* orthorhombic ZrGeO$_4$ in #65: DFT (PBE) heat of formation -2.43 eV atom⁻¹
* cubic La$_2$RuAlO$_6$ in #225: DFT (LDA) (remark: doubtful: it includes the strain energy of another functional's geometry) heat of formation -3.04 eV atom⁻¹
* trigonal PbGeCSe in #156: DFT (LDA) heat of formation 0.39 eV atom⁻¹
* trigonal In$_2$AlN$_2$As in #156: DFT (PBEsol) heat of formation -0.13 eV atom⁻¹
* trigonal Ga$_5$InP$_6$ in #156: DFT (PBEsol) heat of formation -0.35 eV atom⁻¹
* LiBiO3 in R-3: DFT (LDA) (remark: doubtful: it includes the strain energy of another functional's geometry) heat of formation -1.46 eV atom⁻¹
* SnRuBa2O6 in P4/mmm, no. 123: DFT (r2SCAN) (remark: doubtful: it includes the strain energy of another functional's geometry) heat of formation -2.22 eV atom⁻¹
* orthorhombic YScInN$_3$ in #44: PW91 (remark: doubtful: it includes the strain energy of another functional's geometry) heat of formation -1.11 eV atom⁻¹
* monoclinic TiVGe$_2$Si$_2$ in #5: DFT (r2SCAN) heat of formation -0.33 eV atom⁻¹
* zinc-blende InP: PET-OMAD-S (machine-learned potential) heat of formation -0.20 eV atom⁻¹; vs expt.: formation enthalpy = -75 kJ/mol (298 K, thermochemical tables)
* calcite-type FeBO$_3$: DFT (PBEsol) heat of formation -1.87 eV atom⁻¹
* trigonal Ba$_2$SbNbTe$_6$ in #164: vdW-DF-cx (remark: doubtful: it includes the strain energy of another functional's geometry) heat of formation -0.76 eV atom⁻¹
* InAl5N6 in P3m1: DFT (LDA) (remark: doubtful: it includes the strain energy of another functional's geometry) heat of formation -1.41 eV atom⁻¹
* RuCo in Pm-3m: DFT (PBEsol) heat of formation 0.35 eV atom⁻¹
* WRuGeSi3 in P4mm: DFT (PBEsol) heat of formation -0.28 eV atom⁻¹
* trigonal ZrSn$_3$Se$_8$ in #164: DFT (LDA) (remark: doubtful: it includes the strain energy of another functional's geometry) heat of formation -0.55 eV atom⁻¹
* orthorhombic Sn$_2$GeC$_2$ in #44: DFT (PBEsol) heat of formation 0.72 eV atom⁻¹
* TaVO5 in Cm: DFT (PBE) heat of formation -2.49 eV atom⁻¹
* PdIrGe in P63/mmc: MACE-MPA-0 (machine-learned potential) heat of formation -0.09 eV atom⁻¹
* orthorhombic BaCaNb$_2$O$_6$ in #38: DFT (PBEsol) heat of formation -2.94 eV atom⁻¹
* trigonal HfReS$_2$Se$_2$ in #156: DFT (LDA) (remark: doubtful: it includes the strain energy of another functional's geometry) heat of formation -0.82 eV atom⁻¹
* NbW2MoS8 in Imm2: PBE+D3(BJ) heat of formation -1.01 eV atom⁻¹
* trigonal SnPI in #156: PBE+D3(BJ) heat of formation -0.16 eV atom⁻¹
* monoclinic CsSbSe$_2$ in #13: DFT (r2SCAN) (remark: doubtful: it includes the strain energy of another functional's geometry) heat of formation -0.82 eV atom⁻¹
* monoclinic Ho$_2$Co$_3$Ge$_5$ in #15: DFT (PBE) heat of formation -0.58 eV atom⁻¹
* rhombohedral MgCdZn$_3$O$_5$ in #160: MACE-MPA-0+D3(BJ) (machine-learned potential) heat of formation -1.71 eV atom⁻¹
* InAgCl2 in R-3m, no. 166: PET-MAD-S 1.6 (machine-learned potential) heat of formation -0.76 eV atom⁻¹
* monoclinic Cd$_3$In$_2$SnO$_8$ in #8: DFT (LDA) heat of formation -1.61 eV atom⁻¹
* trigonal PbZnSe$_2$ in #156: SevenNet-0 (machine-learned potential) (remark: doubtful: it includes the strain energy of another functional's geometry) heat of formation -0.51 eV atom⁻¹
* monoclinic TiMo$_2$NbO$_8$ in #12: DFT (PBEsol) (remark: not the ground state; doubtful: it includes the strain energy of another functional's geometry) heat of formation -2.39 eV atom⁻¹
* tetragonal Na$_4$LiBr$_5$ in #139: DFT (PBEsol) heat of formation -1.79 eV atom⁻¹
* tetragonal Na$_2$CaH$_2$Cl$_2$ in #123: PBE+D3(BJ) heat of formation -1.17 eV atom⁻¹